Relaxed structures from a DFT study of O on Se's site in Sb2Se3 (Pnma)

They can include metastable forms and reference structures, such as a clean host or a free molecule. Learned potentials proposed many of the starting structures, and made any amorphous part.

A periodic cell (OSb24Se35), relaxed in r2SCAN+rVV10 with forces of up to 0.17 eV/Å left:
60
Lattice="0 0 -11.609 0 -11.9659 0 -12.0115 0 0" pbc="T T T"
Sb -4.249 -4.974 -11.162
Sb -4.254 -8.954 -11.141
Sb -4.261 -0.986 -11.149
Se -10.458 -1.021 -10.966
Se -10.469 -9.003 -10.942
Se -10.387 -4.981 -10.936
Se -6.641 -8.971 -10.087
Se -6.63 -4.99 -10.125
Se -6.641 -0.999 -10.085
Sb -11.725 -10.995 -9.687
Sb -11.614 -3.036 -9.594
Sb -11.575 -6.964 -9.53
Se -3.447 -2.993 -9.351
Se -3.467 -10.959 -9.334
Se -3.447 -6.966 -9.346
Se -9.576 -11.001 -8.033
Se -9.501 -7.071 -7.921
Se -9.517 -2.924 -7.941
Sb -5.643 -10.942 -7.777
Sb -5.629 -6.957 -7.773
Sb -5.621 -2.959 -7.766
Se -0.731 -8.873 -7.401
Se -0.731 -1.076 -7.369
Se -0.619 -4.985 -7.256
Se -4.483 -8.943 -6.4
Se -4.451 -4.956 -6.413
Se -4.469 -0.967 -6.406
Sb -10.259 -5.063 -6.194
Sb -10.412 -0.929 -6.23
Sb -10.519 -9.296 -6.103
Sb -1.614 -10.939 -5.599
Sb -1.773 -6.964 -5.313
Sb -1.757 -2.97 -5.303
Se -7.573 -11.009 -5.174
O -11.635 -10.909 -5.197
Se -7.547 -7.018 -5.168
Se -7.533 -3.02 -5.173
Se -11.408 -6.968 -4.252
Se -11.396 -3.007 -4.239
Sb -6.379 -9.015 -3.82
Sb -6.369 -5.022 -3.826
Sb -6.369 -1.022 -3.818
Se -2.373 -9.073 -3.62
Se -2.352 -0.85 -3.632
Se -2.533 -4.977 -3.493
Se -8.547 -8.988 -2.243
Se -8.532 -4.994 -2.239
Se -8.538 -1.005 -2.249
Sb -0.303 -4.973 -2.064
Sb -0.289 -8.975 -1.926
Sb -0.271 -0.946 -1.946
Se -5.349 -10.969 -1.485
Se -5.35 -6.988 -1.494
Se -5.344 -2.987 -1.491
Se -1.477 -7.017 -0.656
Se -1.481 -2.887 -0.684
Se -1.54 -10.935 -0.582
Sb -7.735 -10.988 -0.446
Sb -7.729 -6.997 -0.433
Sb -7.731 -3.011 -0.439

A periodic cell (OSb24Se35, charge +2), relaxed in r2SCAN+rVV10 with forces of up to 0.29 eV/Å left:
60
Lattice="0 0 -11.609 0 -11.9659 0 -12.0115 0 0" pbc="T T T"
Sb -4.257 -8.974 -11.166
Sb -4.241 -4.995 -11.171
Se -10.504 -8.988 -11.05
Sb -4.245 -1.012 -11.132
Se -10.474 -1.001 -10.856
Se -10.422 -4.979 -10.828
Se -6.623 -8.997 -10.096
Se -6.609 -5.018 -10.116
Se -6.62 -1.025 -10.085
Sb -11.709 -6.986 -9.727
Sb -11.731 -10.91 -9.617
Sb -11.769 -3.036 -9.518
Se -3.423 -6.994 -9.367
Se -3.446 -10.98 -9.341
Se -3.439 -3.018 -9.348
Se -9.49 -10.941 -8.132
Se -9.528 -7.08 -8.07
Se -9.543 -2.883 -8
Sb -5.629 -10.978 -7.786
Sb -5.611 -6.937 -7.831
Sb -5.619 -2.987 -7.771
Se -0.616 -4.969 -7.311
Se -0.684 -0.92 -7.329
Se -0.634 -8.963 -7.203
Sb -10.15 -8.959 -6.361
Se -4.504 -8.94 -6.419
Se -4.461 -4.978 -6.398
Se -4.464 -1.016 -6.397
Sb -10.285 -0.969 -6.323
Sb -10.295 -4.971 -6.123
Sb -2.04 -10.66 -5.63
Sb -1.675 -2.878 -5.472
Sb -1.799 -6.838 -5.275
Se -7.552 -11.036 -5.189
Se -7.561 -7.053 -5.193
Se -7.555 -3.044 -5.2
Se -11.301 -2.999 -4.393
O -0.704 -11.57 -4.338
Se -11.383 -6.907 -4.289
Sb -6.369 -1.049 -3.861
Sb -6.387 -9.029 -3.812
Sb -6.408 -5.045 -3.833
Se -2.511 -8.909 -3.584
Se -1.991 -0.759 -3.626
Se -2.483 -4.861 -3.521
Se -8.523 -1.027 -2.251
Se -8.548 -9.01 -2.238
Se -8.563 -5.013 -2.235
Sb -0.247 -4.937 -2.122
Sb -0.283 -9.019 -1.976
Sb -0.012 -0.944 -1.59
Se -5.329 -10.992 -1.506
Se -5.351 -7.008 -1.504
Se -5.336 -3.021 -1.507
Se -1.421 -6.996 -0.719
Se -1.466 -2.892 -0.67
Se -1.51 -10.951 -0.581
Sb -7.701 -11.003 -0.452
Sb -7.712 -3.018 -0.471
Sb -7.724 -7.022 -0.435

A periodic cell (OSb24Se35, charge -2), relaxed in r2SCAN+rVV10 with forces of up to 0.23 eV/Å left:
60
Lattice="0 0 -11.609 0 -11.9659 0 -12.0115 0 0" pbc="T T T"
Sb -4.017 -4.981 -11.187
Sb -4.269 -8.945 -11.12
Sb -4.269 -0.979 -11.123
Se -10.49 -9.031 -11.003
Se -10.399 -4.955 -11.001
Se -10.474 -1.006 -11.02
Se -6.653 -8.96 -10.061
Se -6.579 -4.976 -10.098
Se -6.65 -0.999 -10.063
Sb -11.721 -3.013 -9.745
Sb -11.674 -10.992 -9.614
Sb -11.638 -6.975 -9.615
Se -3.506 -10.953 -9.293
Se -3.489 -6.96 -9.298
Se -3.447 -2.977 -9.31
Se -9.501 -11.026 -8.087
Se -9.504 -7.062 -8.013
Se -9.544 -2.978 -8.025
Sb -5.707 -6.916 -7.804
Sb -5.651 -2.975 -7.794
Sb -5.68 -10.937 -7.713
Se -0.706 -8.874 -7.525
Se -0.706 -1.097 -7.441
Se -0.655 -5.002 -7.257
Se -4.527 -8.915 -6.402
Se -4.499 -4.953 -6.403
Se -4.496 -0.971 -6.388
Sb -10.374 -1.044 -6.309
Sb -10.521 -9.292 -6.161
Sb -10.274 -5.108 -6.233
Sb -1.621 -10.932 -5.646
O -11.648 -10.863 -5.265
Sb -1.737 -6.963 -5.264
Sb -1.699 -3.002 -5.288
Se -7.601 -11.003 -5.135
Se -7.58 -7.012 -5.13
Se -7.562 -3.018 -5.14
Se -11.353 -7.051 -4.327
Se -11.332 -2.996 -4.329
Sb -6.378 -9.006 -3.811
Sb -6.366 -5.021 -3.804
Sb -6.366 -1.029 -3.803
Se -2.289 -0.78 -3.674
Se -2.335 -9.15 -3.644
Se -2.508 -4.989 -3.503
Se -8.526 -8.962 -2.207
Se -8.51 -4.987 -2.201
Se -8.526 -1.007 -2.224
Sb -0.174 -9.408 -2.009
Sb -0.16 -0.516 -2.039
Sb -0.395 -4.976 -1.761
Se -5.368 -10.954 -1.451
Se -5.315 -6.97 -1.466
Se -5.312 -2.968 -1.489
Se -1.57 -2.984 -0.583
Sb -7.781 -10.98 -0.455
Se -1.643 -10.967 -0.47
Se -1.617 -6.838 -0.46
Sb -7.685 -6.937 -0.358
Sb -7.676 -3.038 -0.377

A periodic cell (OSb24Se35), relaxed in r2SCAN+rVV10 with forces of up to 0.21 eV/Å left:
60
Lattice="0 0 -11.609 0 -11.9659 0 -12.0115 0 0" pbc="T T T"
Sb -4.242 -8.985 -11.202
Sb -4.24 -4.992 -11.183
Sb -4.245 -0.988 -11.194
Se -10.431 -5.016 -10.991
Se -10.418 -0.983 -10.901
Se -10.367 -9.081 -10.795
Se -6.623 -8.992 -10.145
Se -6.618 -5.007 -10.121
Se -6.626 -1.025 -10.135
Sb -11.622 -3.001 -9.651
Sb -11.601 -7.028 -9.612
Se -3.443 -10.978 -9.379
Se -3.433 -7 -9.382
Se -3.424 -3.004 -9.385
Sb -11.565 -11.019 -9.345
Se -9.47 -2.935 -8.096
Se -9.465 -6.932 -8.026
O -10.177 -11.118 -7.858
Sb -5.607 -10.955 -7.802
Sb -5.6 -6.964 -7.814
Sb -5.588 -2.989 -7.81
Se -0.691 -8.965 -7.348
Se -0.605 -4.95 -7.273
Se -0.759 -1.017 -7.309
Sb -10.312 -0.717 -6.499
Se -4.449 -8.968 -6.432
Se -4.421 -4.982 -6.447
Se -4.455 -0.972 -6.434
Sb -10.35 -8.891 -6.262
Sb -10.214 -4.846 -6.254
Sb -1.708 -6.936 -5.393
Sb -1.678 -2.985 -5.353
Sb -1.788 -10.961 -5.325
Se -7.601 -11.03 -5.244
Se -7.534 -7.037 -5.203
Se -7.529 -3.051 -5.213
Se -11.26 -7.053 -4.435
Se -11.294 -2.902 -4.363
Se -11.392 -10.943 -4.333
Sb -6.403 -9.042 -3.862
Sb -6.404 -1.031 -3.862
Sb -6.367 -5.026 -3.828
Se -2.39 -5.022 -3.551
Se -2.484 -8.925 -3.538
Se -2.478 -0.995 -3.524
Se -8.558 -9.009 -2.257
Se -8.527 -5.014 -2.269
Se -8.557 -1.024 -2.266
Sb -0.333 -8.975 -1.974
Sb -0.291 -0.927 -1.983
Sb -0.236 -4.947 -1.926
Se -5.351 -10.996 -1.513
Se -5.356 -7.01 -1.523
Se -5.353 -3.009 -1.526
Se -1.504 -10.928 -0.62
Se -1.454 -6.938 -0.605
Se -1.454 -2.968 -0.644
Sb -7.738 -11.006 -0.46
Sb -7.734 -7.03 -0.452
Sb -7.735 -3.013 -0.457

A periodic cell (OSb24Se35, charge +2), relaxed in r2SCAN+rVV10:
60
Lattice="0 0 -11.609 0 -11.9659 0 -12.0115 0 0" pbc="T T T"
Sb -4.293 -8.982 -11.267
Sb -4.29 -0.952 -11.25
Sb -4.178 -4.954 -11.1
Se -10.482 -5.031 -10.911
Se -10.421 -0.965 -10.877
Se -10.395 -9.111 -10.802
Se -6.671 -4.989 -10.333
Se -6.66 -8.929 -10.183
Se -6.667 -1.03 -10.187
Sb -0.008 -11.016 -10.09
Sb -11.631 -3.003 -9.564
Se -3.438 -10.957 -9.491
Sb -11.629 -7.053 -9.527
Se -3.479 -6.925 -9.413
Se -3.481 -3.014 -9.402
Se -9.455 -7.057 -7.996
Se -9.463 -2.956 -8.014
Sb -5.646 -10.908 -7.941
Sb -5.627 -6.939 -7.771
Sb -5.635 -2.926 -7.748
Se -0.576 -4.992 -7.295
Se -0.471 -9.066 -7.195
Se -0.507 -0.91 -7.211
O -9.253 -10.96 -6.593
Se -4.436 -8.953 -6.54
Se -4.432 -0.917 -6.544
Sb -10.164 -5.008 -6.362
Se -4.438 -4.93 -6.433
Sb -10.243 -1.018 -5.967
Sb -10.208 -9 -5.925
Se -7.636 -11.024 -5.667
Sb -1.739 -10.957 -5.442
Sb -1.713 -6.968 -5.364
Sb -1.724 -2.979 -5.359
Se -7.493 -6.98 -5.226
Se -7.489 -3.038 -5.218
Se -11.444 -10.974 -4.177
Se -11.373 -6.968 -4.229
Se -11.372 -2.991 -4.23
Sb -6.306 -5.016 -3.859
Sb -6.497 -8.921 -3.737
Sb -6.517 -1.09 -3.734
Se -2.519 -8.947 -3.555
Se -2.454 -4.979 -3.567
Se -2.525 -1.012 -3.564
Se -8.68 -9.048 -2.31
Se -8.571 -4.994 -2.348
Se -8.684 -0.935 -2.3
Sb -0.328 -8.85 -2.093
Sb -0.327 -1.096 -2.092
Sb -0.34 -4.972 -1.88
Se -5.477 -7.121 -1.752
Se -5.471 -2.855 -1.757
Se -5.383 -10.962 -1.51
Se -1.526 -10.938 -0.723
Sb -7.814 -6.959 -0.55
Se -1.516 -6.958 -0.585
Se -1.512 -2.97 -0.581
Sb -7.805 -3.046 -0.544
Sb -7.768 -10.984 -0.41

A periodic cell (OSb24Se35), relaxed in r2SCAN+rVV10:
60
Lattice="0 0 -11.609 0 -11.9659 0 -12.0115 0 0" pbc="T T T"
Sb -4.272 -8.892 -11.199
Sb -4.306 -4.974 -11.196
Sb -4.273 -1.049 -11.212
Se -10.464 -9.002 -10.969
Se -10.499 -5.026 -10.962
Se -10.456 -1.051 -10.965
Se -6.72 -4.987 -10.208
Se -6.648 -8.956 -10.137
Se -6.643 -1.012 -10.134
Sb -11.587 -11.004 -9.594
Sb -11.691 -7.019 -9.607
Sb -11.681 -3.021 -9.603
Se -3.476 -10.968 -9.39
Se -3.521 -6.959 -9.352
Se -3.509 -2.998 -9.365
Se -9.437 -10.983 -7.996
Sb -5.645 -10.96 -7.955
Se -9.532 -7 -8.034
Se -9.517 -3 -8.033
Sb -5.711 -6.963 -7.759
Sb -5.685 -2.954 -7.759
Se -0.634 -8.981 -7.269
Se -0.644 -4.987 -7.273
Se -0.621 -0.992 -7.262
Se -4.561 -8.981 -6.451
Se -4.496 -4.96 -6.428
Se -4.531 -0.941 -6.447
Sb -10.27 -8.97 -6.216
Sb -10.261 -5.006 -6.221
Sb -10.257 -1.044 -6.211
Sb -1.751 -2.978 -5.352
Sb -1.758 -10.953 -5.326
Sb -1.761 -6.955 -5.349
Se -7.565 -7.071 -5.212
Se -7.545 -2.961 -5.205
O -6.94 -11 -4.655
Se -11.398 -10.97 -4.263
Se -11.383 -6.984 -4.313
Se -11.375 -2.997 -4.308
Sb -6.337 -9.236 -3.875
Sb -6.419 -5.018 -3.938
Sb -6.338 -0.79 -3.851
Se -2.528 -8.963 -3.534
Se -2.515 -4.975 -3.543
Se -2.515 -0.991 -3.531
Se -8.555 -9.049 -2.352
Se -8.573 -4.994 -2.304
Se -8.555 -0.939 -2.337
Sb -0.352 -8.952 -1.968
Sb -0.353 -4.956 -1.953
Sb -0.337 -0.962 -1.968
Se -5.37 -10.967 -1.504
Se -5.359 -6.984 -1.528
Se -5.357 -2.983 -1.534
Se -1.515 -10.937 -0.598
Se -1.551 -6.942 -0.616
Se -1.538 -2.956 -0.613
Sb -7.791 -10.978 -0.509
Sb -7.765 -6.998 -0.535
Sb -7.753 -3.003 -0.518

A periodic cell (OSb24Se35, charge +2), relaxed in r2SCAN+rVV10 with forces of up to 0.15 eV/Å left:
60
Lattice="0 0 -11.609 0 -11.9659 0 -12.0115 0 0" pbc="T T T"
Sb -4.278 -0.993 -11.177
Sb -4.243 -8.939 -11.148
Se -10.447 -8.969 -11.012
Se -10.462 -5.037 -10.99
Se -10.422 -1.036 -10.998
Sb -4.197 -4.881 -10.934
Se -6.726 -5.011 -10.246
Se -6.684 -0.999 -10.154
Se -6.655 -8.916 -10.122
Sb -11.553 -10.996 -9.625
Sb -11.657 -7.005 -9.638
Sb -11.639 -2.992 -9.637
Se -3.54 -10.957 -9.355
Se -3.519 -6.942 -9.266
Se -3.577 -2.896 -9.188
Sb -5.851 -10.74 -8.126
Se -9.434 -10.95 -8.002
Se -9.524 -6.992 -8.002
Se -9.508 -2.993 -8.019
Sb -5.726 -6.936 -7.69
Sb -5.913 -2.989 -7.708
Se -0.656 -8.975 -7.262
Se -0.66 -4.965 -7.269
Se -0.632 -0.975 -7.331
Se -4.617 -8.981 -6.489
Se -4.526 -4.894 -6.423
Se -4.82 -0.809 -6.447
Sb -10.298 -8.956 -6.205
Sb -10.302 -5.001 -6.204
Sb -10.297 -1.01 -6.235
O -6.188 -0.088 -5.456
Sb -1.772 -6.951 -5.392
Sb -1.793 -10.925 -5.339
Sb -1.767 -2.998 -5.347
Se -7.475 -7.003 -5.122
Se -7.511 -3.027 -5.135
Se -11.455 -10.967 -4.263
Se -11.418 -6.97 -4.318
Se -11.41 -2.962 -4.301
Sb -6.272 -5.002 -3.913
Sb -6.131 -1.21 -3.674
Se -2.57 -8.945 -3.562
Sb -6.234 -8.825 -3.558
Se -2.535 -4.958 -3.557
Se -2.572 -0.982 -3.54
Se -8.567 -9.03 -2.366
Se -8.443 -0.877 -2.446
Se -8.525 -4.961 -2.332
Sb -0.422 -0.948 -1.983
Sb -0.413 -8.926 -1.945
Sb -0.395 -4.938 -1.944
Se -5.409 -7.06 -1.652
Se -5.326 -10.955 -1.475
Se -5.298 -3.059 -1.435
Se -1.557 -10.906 -0.576
Sb -7.864 -6.919 -0.597
Se -1.595 -6.915 -0.595
Se -1.568 -2.952 -0.567
Sb -7.765 -11.007 -0.514
Sb -7.711 -3.027 -0.469

A periodic cell (OSb24Se35, charge -2), relaxed in r2SCAN+rVV10:
60
Lattice="0 0 -11.609 0 -11.9659 0 -12.0115 0 0" pbc="T T T"
Sb -4.317 -0.928 -11.291
Sb -4.313 -8.898 -11.212
Sb -4.31 -4.98 -11.227
Se -10.527 -9.008 -10.866
Se -10.5 -5.045 -10.908
Se -10.454 -1.007 -10.882
Se -6.663 -8.937 -10.083
Se -6.686 -4.973 -10.144
Se -6.653 -0.972 -10.119
Sb -11.632 -3.024 -9.593
Sb -11.605 -10.96 -9.407
Se -3.508 -10.946 -9.387
Sb -11.709 -7.051 -9.438
Se -3.498 -6.952 -9.355
Se -3.467 -2.955 -9.417
Sb -5.678 -10.95 -7.951
Se -9.473 -7.021 -8.002
Se -9.464 -3.021 -8.017
Se -9.363 -10.985 -7.91
Sb -5.682 -6.911 -7.792
Sb -5.581 -2.94 -7.833
Se -0.756 -8.994 -7.363
Se -0.637 -4.996 -7.264
Se -0.557 -1.012 -7.211
Se -4.717 -8.982 -6.384
Se -4.421 -4.933 -6.43
Se -4.494 -0.92 -6.431
Sb -10.215 -5.078 -6.206
Sb -10.015 -9.078 -6.073
Sb -10.193 -1.091 -6.146
Sb -1.663 -10.905 -5.392
Sb -1.681 -7.012 -5.407
Se -7.629 -6.603 -5.332
Sb -1.728 -2.978 -5.281
Se -7.531 -2.932 -5.193
O -7.369 -11.474 -4.951
Sb -7.241 -9.419 -4.583
Se -11.306 -10.969 -4.261
Se -11.346 -6.993 -4.263
Se -11.349 -3.001 -4.245
Sb -6.381 -0.89 -3.959
Sb -6.342 -4.919 -3.917
Se -2.494 -8.978 -3.558
Se -2.481 -4.986 -3.532
Se -2.463 -0.97 -3.522
Se -8.524 -4.955 -2.26
Se -8.545 -0.982 -2.272
Se -8.785 -9.004 -2.248
Sb -0.326 -4.977 -1.951
Sb -0.36 -8.951 -1.921
Sb -0.322 -0.954 -1.916
Se -5.408 -10.877 -1.509
Se -5.377 -6.996 -1.529
Se -5.378 -2.964 -1.447
Se -1.545 -10.943 -0.562
Sb -7.779 -7 -0.551
Se -1.551 -6.943 -0.604
Se -1.508 -2.946 -0.591
Sb -7.818 -10.956 -0.533
Sb -7.777 -2.986 -0.427

A periodic cell (OSb24Se35, charge -1, atomic moments summing to 0.5 μB), relaxed in r2SCAN+rVV10:
60
Lattice="0 0 -11.609 0 -11.9659 0 -12.0115 0 0" pbc="T T T"
Sb -4.296 -0.944 -11.281
Sb -4.293 -8.895 -11.218
Sb -4.292 -4.988 -11.211
Se -10.497 -9 -10.907
Se -10.504 -5.045 -10.909
Se -10.458 -1.042 -10.915
Se -6.641 -8.937 -10.095
Se -6.678 -4.998 -10.146
Se -6.634 -0.966 -10.125
Sb -11.612 -11.005 -9.546
Sb -11.734 -7.032 -9.543
Sb -11.667 -3.033 -9.548
Se -3.475 -10.939 -9.379
Se -3.469 -2.959 -9.404
Se -3.478 -6.966 -9.344
Se -9.428 -10.988 -7.966
Se -9.536 -7.015 -8.019
Se -9.487 -3.013 -8.019
Sb -5.642 -10.948 -7.949
Sb -5.663 -6.916 -7.769
Sb -5.587 -2.938 -7.812
Se -0.631 -8.999 -7.252
Se -0.668 -4.988 -7.266
Se -0.597 -1.01 -7.235
Se -4.632 -8.984 -6.387
Se -4.433 -4.924 -6.417
Se -4.5 -0.925 -6.424
Sb -10.215 -9.024 -6.175
Sb -10.246 -5.06 -6.208
Sb -10.227 -1.061 -6.18
Se -7.656 -6.626 -5.35
Sb -1.742 -10.955 -5.29
Sb -1.739 -6.975 -5.338
Sb -1.722 -2.986 -5.328
Se -7.558 -2.913 -5.206
O -7.318 -11.405 -4.869
Sb -7.106 -9.397 -4.489
Se -11.355 -10.968 -4.252
Se -11.359 -7.001 -4.289
Se -11.357 -2.993 -4.263
Sb -6.385 -4.916 -3.933
Sb -6.386 -0.907 -3.922
Se -2.512 -8.973 -3.512
Se -2.479 -4.987 -3.524
Se -2.493 -0.988 -3.497
Se -8.714 -9.017 -2.281
Se -8.538 -4.95 -2.254
Se -8.545 -0.991 -2.257
Sb -0.33 -8.957 -1.938
Sb -0.317 -4.964 -1.929
Sb -0.314 -0.976 -1.932
Se -5.388 -10.89 -1.518
Se -5.359 -6.992 -1.536
Se -5.354 -2.971 -1.45
Se -1.512 -10.944 -0.571
Se -1.536 -6.944 -0.603
Se -1.518 -2.964 -0.598
Sb -7.786 -10.957 -0.517
Sb -7.744 -6.977 -0.526
Sb -7.752 -2.987 -0.437

A periodic cell (OSb24Se35, charge +2), relaxed in r2SCAN+rVV10:
60
Lattice="0 0 -11.609 0 -11.9659 0 -12.0115 0 0" pbc="T T T"
Sb -4.297 -8.976 -11.29
Sb -4.287 -0.941 -11.254
Sb -4.179 -4.951 -11.117
Se -10.481 -5.03 -10.941
Se -10.426 -0.969 -10.889
Se -10.398 -9.126 -10.838
Se -6.67 -4.982 -10.343
Se -6.661 -8.927 -10.206
Se -6.669 -1.022 -10.205
Sb -0.014 -11.016 -10.112
Sb -11.652 -3.013 -9.606
Se -3.431 -10.948 -9.506
Sb -11.613 -7.067 -9.546
Se -3.471 -6.919 -9.436
Se -3.47 -3.003 -9.417
Se -9.433 -7.066 -8.036
Se -9.472 -2.974 -8.043
Sb -5.633 -10.892 -7.944
Sb -5.614 -6.929 -7.789
Sb -5.629 -2.914 -7.773
Se -0.571 -5.008 -7.324
Se -0.531 -0.913 -7.25
Se -0.438 -9.065 -7.209
O -9.199 -10.848 -6.619
Se -4.417 -8.937 -6.551
Se -4.433 -4.92 -6.454
Se -4.434 -0.908 -6.548
Sb -10.153 -5.031 -6.395
Sb -10.269 -1.073 -6.022
Sb -10.172 -9.013 -5.937
Se -7.612 -11.002 -5.67
Sb -1.72 -10.931 -5.463
Sb -1.71 -6.936 -5.372
Sb -1.739 -2.953 -5.409
Se -7.492 -6.974 -5.245
Se -7.493 -3.031 -5.235
Se -11.358 -2.979 -4.314
Se -11.429 -10.969 -4.2
Se -11.387 -6.931 -4.215
Sb -6.309 -5.011 -3.868
Sb -6.491 -8.926 -3.779
Sb -6.516 -1.102 -3.73
Se -2.52 -8.941 -3.582
Se -2.448 -4.94 -3.595
Se -2.517 -1.009 -3.596
Se -8.566 -4.99 -2.361
Se -8.67 -9.044 -2.336
Se -8.691 -0.934 -2.313
Sb -0.316 -8.83 -2.144
Sb -0.331 -1.077 -2.103
Sb -0.334 -4.966 -1.899
Se -5.465 -7.103 -1.757
Se -5.468 -2.853 -1.769
Se -5.383 -10.959 -1.527
Se -1.517 -10.943 -0.756
Sb -7.806 -6.963 -0.572
Se -1.515 -6.943 -0.622
Sb -7.803 -3.041 -0.552
Se -1.518 -2.957 -0.598
Sb -7.766 -10.977 -0.431

A periodic cell (OSb24Se35, charge +2), relaxed in r2SCAN+rVV10 with forces of up to 0.39 eV/Å left:
60
Lattice="0 0 -11.609 0 -11.9659 0 -12.0115 0 0" pbc="T T T"
Sb -4.261 -8.931 -11.173
Sb -4.245 -4.917 -11.195
Sb -4.282 -0.928 -11.228
Se -10.48 -5.057 -10.904
Se -10.463 -1.005 -10.923
Se -10.378 -9.173 -10.694
Se -6.637 -8.899 -10.155
Se -6.616 -4.943 -10.121
Se -6.64 -0.955 -10.143
Sb -11.888 -11.063 -9.766
Sb -11.699 -2.992 -9.588
Sb -11.692 -7.08 -9.519
Se -3.473 -10.892 -9.41
Se -3.429 -6.931 -9.388
Se -3.409 -2.937 -9.416
Se -9.483 -7.088 -8.05
Se -9.45 -3.057 -8.094
O -10.976 -11.667 -7.839
Sb -5.605 -10.884 -7.766
Sb -5.576 -6.873 -7.803
Sb -5.556 -2.911 -7.828
Se -0.798 -9.013 -7.296
Se -0.562 -5.015 -7.308
Se -0.39 -0.846 -7.341
Se -4.387 -0.894 -6.465
Se -4.452 -8.893 -6.405
Se -4.416 -4.886 -6.42
Sb -10.132 -5.135 -6.349
Sb -10.485 -9.056 -6.156
Sb -10.049 -1.312 -6.109
Sb -1.74 -6.927 -5.491
Se -7.596 -10.957 -5.271
Se -7.536 -2.912 -5.258
Sb -1.84 -10.946 -5.249
Se -7.544 -6.963 -5.214
Sb -1.617 -3.011 -5.182
Se -11.276 -7.117 -4.478
Se -11.427 -10.982 -4.254
Se -11.159 -2.999 -4.314
Sb -6.438 -8.978 -3.851
Sb -6.399 -0.93 -3.877
Sb -6.411 -4.999 -3.785
Se -2.287 -4.958 -3.567
Se -2.494 -8.903 -3.539
Se -2.459 -1.075 -3.461
Se -8.602 -8.938 -2.264
Se -8.582 -4.928 -2.266
Se -8.543 -0.953 -2.264
Sb -0.293 -8.985 -2.068
Sb -0.229 -0.994 -1.939
Sb -0.096 -4.994 -1.69
Se -5.405 -6.902 -1.618
Se -5.367 -10.906 -1.533
Se -5.362 -2.939 -1.529
Se -1.523 -10.941 -0.731
Se -1.479 -6.944 -0.648
Se -1.448 -3.003 -0.584
Sb -7.745 -10.921 -0.471
Sb -7.741 -6.94 -0.476
Sb -7.723 -2.944 -0.446

A periodic cell (OSb24Se35), relaxed in r2SCAN+rVV10 with forces of up to 0.15 eV/Å left:
60
Lattice="0 0 -11.609 0 -11.9659 0 -12.0115 0 0" pbc="T T T"
Sb -4.261 -9.044 -11.203
Sb -4.276 -5.049 -11.194
Sb -4.285 -1.041 -11.192
Se -10.461 -5.009 -10.98
Se -10.436 -0.987 -10.917
Se -10.37 -9.053 -10.771
Se -6.642 -9.049 -10.146
Se -6.652 -5.056 -10.125
Se -6.658 -1.075 -10.129
Sb -11.668 -2.997 -9.679
Sb -11.637 -7.01 -9.598
Sb -11.545 -11.009 -9.359
Se -3.467 -11.031 -9.388
Se -3.474 -7.046 -9.389
Se -3.458 -3.06 -9.395
Se -9.515 -2.899 -8.105
Se -9.505 -6.896 -7.996
O -10.146 -11.154 -7.887
Sb -5.621 -11.004 -7.798
Sb -5.631 -7.021 -7.819
Sb -5.609 -3.038 -7.81
Se -0.69 -8.953 -7.311
Se -0.648 -4.926 -7.283
Se -0.794 -1.004 -7.284
Sb -10.324 -0.69 -6.513
Se -4.473 -9.009 -6.425
Se -4.466 -5.039 -6.433
Se -4.479 -1.025 -6.427
Sb -10.261 -4.798 -6.254
Sb -10.356 -8.816 -6.2
Sb -1.752 -6.913 -5.389
Sb -1.789 -10.945 -5.324
Sb -1.722 -2.958 -5.336
Se -7.595 -11.08 -5.242
Se -7.563 -7.094 -5.201
Se -7.546 -3.115 -5.211
Se -11.305 -6.993 -4.414
Se -11.412 -10.921 -4.289
Se -11.355 -2.903 -4.312
Sb -6.425 -9.084 -3.853
Sb -6.429 -1.088 -3.857
Sb -6.397 -5.082 -3.814
Se -2.513 -8.897 -3.538
Se -2.446 -5.014 -3.529
Se -2.512 -0.976 -3.509
Se -8.579 -9.059 -2.258
Se -8.563 -5.066 -2.259
Se -8.584 -1.07 -2.264
Sb -0.374 -8.96 -1.976
Sb -0.313 -0.916 -1.995
Sb -0.291 -4.932 -1.929
Se -5.387 -11.051 -1.507
Se -5.382 -7.066 -1.524
Se -5.393 -3.065 -1.531
Se -1.521 -10.91 -0.617
Se -1.487 -6.927 -0.582
Se -1.488 -2.956 -0.636
Sb -7.773 -11.057 -0.458
Sb -7.771 -3.071 -0.459
Sb -7.751 -7.081 -0.446

A periodic cell (OSb24Se35), relaxed in r2SCAN+rVV10 with forces of up to 0.19 eV/Å left:
60
Lattice="0 0 -11.609 0 -11.9659 0 -12.0115 0 0" pbc="T T T"
Sb -4.262 -8.968 -11.209
Sb -4.26 -4.966 -11.196
Sb -4.26 -0.968 -11.203
Se -10.44 -4.995 -11.01
Se -10.416 -9.044 -10.872
Se -10.407 -0.937 -10.825
Se -6.632 -8.956 -10.142
Se -6.632 -4.975 -10.125
Se -6.64 -0.993 -10.14
Sb -11.616 -7.003 -9.641
Sb -11.634 -2.995 -9.65
Sb -11.595 -10.957 -9.356
Se -3.459 -10.952 -9.388
Se -3.445 -6.967 -9.399
Se -3.452 -2.975 -9.395
Se -9.479 -7.031 -8.079
Se -9.497 -3.013 -8.054
O -10.229 -10.891 -7.808
Sb -5.613 -10.931 -7.815
Sb -5.603 -6.933 -7.818
Sb -5.609 -2.956 -7.814
Se -0.755 -1.001 -7.353
Se -0.785 -8.918 -7.333
Se -0.614 -4.984 -7.292
Sb -10.354 -9.253 -6.471
Se -4.48 -8.943 -6.425
Se -4.443 -4.939 -6.441
Se -4.473 -0.945 -6.427
Sb -10.225 -5.07 -6.267
Sb -10.384 -0.984 -6.341
Sb -1.693 -6.912 -5.367
Sb -1.715 -2.975 -5.377
Sb -1.825 -10.925 -5.342
Se -7.619 -10.999 -5.242
Se -7.543 -6.989 -5.22
Se -7.547 -3.023 -5.213
Se -11.307 -7.054 -4.374
Se -11.275 -2.879 -4.449
Se -11.427 -10.963 -4.346
Sb -6.435 -9.01 -3.872
Sb -6.434 -1.01 -3.855
Sb -6.377 -5.008 -3.835
Se -2.51 -8.923 -3.541
Se -2.409 -4.919 -3.536
Se -2.484 -1 -3.535
Se -8.578 -8.972 -2.258
Se -8.539 -4.981 -2.269
Se -8.576 -0.991 -2.252
Sb -0.333 -8.964 -2.015
Sb -0.24 -4.961 -1.956
Sb -0.327 -0.926 -1.957
Se -5.376 -10.958 -1.515
Se -5.373 -6.979 -1.529
Se -5.374 -2.972 -1.524
Se -1.467 -6.913 -0.664
Se -1.518 -10.918 -0.625
Se -1.46 -2.952 -0.62
Sb -7.757 -10.969 -0.455
Sb -7.751 -6.99 -0.461
Sb -7.749 -2.991 -0.449
